[mBEEF] Hf2S3 in C2/m: average DOS within approximately ±0.2 eV of the Fermi level = 0.398 states/eV per atom
[GLLB-SC] Kr in Fm-3m, at 2 GPa (remark: doubtful): harmonic mean of the directional hole effective masses = 1.617 m_e
[HSE06] Sr3CaCd4O8 in Pm: calculated VBM–CBM gap = 1.9 eV
[r2SCAN] Au5NiAs in P4/mmm (remark: doubtful): shear modulus (VRH average) = 20.02 GPa, VRH-averaged elastic modulus E = 57.07 GPa, Poisson's ratio from the Hill-averaged bulk and shear moduli = 0.425, longitudinal wave velocity of the polycrystalline aggregate = 3.204 km/s, transverse sound velocity vt of the polycrystalline aggregate = 1.157 km/s, θD from the mean sound velocity = 150.0 K
[HSE06] In4BSb5 in R-3m: enthalpy of formation = 0.3 eV per atom
[r2SCAN+rVV10] carbon dioxide in Pbcn, under 1.5 GPa: calculated minimum direct band gap = 7.340 eV
[PBEsol] Ge6SSe3Te2 in P3m1: electron effective mass = 0.14 m_e
[GAM] SrCaCu4O6 in Pmm2: calculated VBM–CBM gap = 0.0 eV
[PBEsol] CeFeSi in P4/nmm, +2.25% equibiaxial strain in (001), other strain components zero (remark: doubtful: the k-mesh, or the interpolation on it, may be too coarse): average DOS within approximately ±0.2 eV of the Fermi level = 1.788 states/eV per atom
[r2SCAN] Mn2FePtNi8 in Cm: mean atomic volume = 12 Å^3/atom
[PET-OMat-S (machine-learned potential)] YCu3Al2 in Cmmm: enthalpy of formation = -0.4 eV per atom
[PBEsol] USi3 in Pm-3m: mean atomic volume = 16 Å^3/atom [measured: volume 16.36 Å³/atom (diffraction)]
[vdW-DF-cx] SrCuSe2 in Cmcm: calculated VBM–CBM gap = 0.0 eV
[r2SCAN] Cs2CaMn2Te4 in C2/m, +2.4% biaxial strain parallel to (010) (remark: doubtful): electron effective mass = 3.34 m_e
[GW (G0W0@HSE06)] Ag3GeF7 in R3m, +3% uniaxial strain along [11-20], other dimensions held: calculated VBM–CBM gap = 4.0 eV
[BEEF-vdW] bcc niobium, -3% strain along the [001] axis, no transverse cell relaxation: average DOS within approximately ±0.2 eV of the Fermi level = 1.556 states/eV per atom, average vF = 5.429 10⁵ m/s, total energy per atom referenced to zero strain = 14.17 meV per atom, tension-positive uniaxial stress = -7.867 GPa
[MEAM (force field)] L12 TiPd3, -1.2% biaxial strain parallel to (111): total energy per atom referenced to zero strain = 4.126 meV per atom, avg. in-plane stress (+ = tension) = -3.813 GPa
[PBEsol] KNaBeGeCl6 in R3, +2% biaxial strain in the (0001) plane, other dimensions held (remark: doubtful): harmonic mean of the directional hole effective masses = 4.567 m_e
[r2SCAN+D3(BJ)] C18H22As2O4 in P-1 (remark: doubtful): harmonic mean of the directional hole effective masses = 3.115 m_e
[PBEsol] Cd3SnSe3Te in Amm2: enthalpy of formation = -0.4 eV per atom
[HSE06] Ca2Nb2SnGe in Cmcm, [010] axis strained uniaxially by -1%: calculated VBM–CBM gap = 0.0 eV
[PBEsol] Co2Sn3 in P-4c2: mean atomic volume = 17 Å^3/atom
[MACE-MPA-0 (machine-learned potential)] Ti4Mn3Rh in P4/mmm: enthalpy of formation = -0.5 eV per atom
[PBEsol] UCoAl4 in P-62m: average DOS within approximately ±0.4 eV of the Fermi level = 1.158 states/eV per atom, degree of spin polarisation around EF = 44.92 %, maximum spin magnetic moment on a single atom = 1.383 Bohr magnetons
[HSE06] La5OsSe4 in I4/m: mean atomic volume = 29 Å^3/atom
[HSE06] MgScAlHfO6 in R3: mean atomic volume = 11 Å^3/atom
[HSE06] A15 V3Sn: enthalpy of formation = -0.2 eV per atom [measured: formation enthalpy -66.9 kJ/mol (cubic, 298 K)]
[r2SCAN] Pd3NiZn2 in P4/mmm: average DOS within approximately ±0.2 eV of the Fermi level = 0.439 states/eV per atom, degree of spin polarisation around EF = -38.22 %, maximum spin magnetic moment on a single atom = 0.867 Bohr magnetons
[HSE06+BSE] ZnHfO3 in R-3c: index of refraction n at a wavelength of 589 nm accounting for electron-hole attraction = 2.105
[PBEsol+U] CuHg2GaSe4 in Aem2 (remark: doubtful: it includes the strain energy of another functional's geometry): energy relative to the ordered I-4 structure = 6.281 meV per atom
[r2SCAN+D3(BJ)] Si2C3 in Imma, +2.4% biaxial strain parallel to (010): mean atomic volume = 11 Å^3/atom
[TASK] K2NaYCl6 in R-3, +3% biaxial strain in the (0001) plane: calculated VBM–CBM gap = 6.9 eV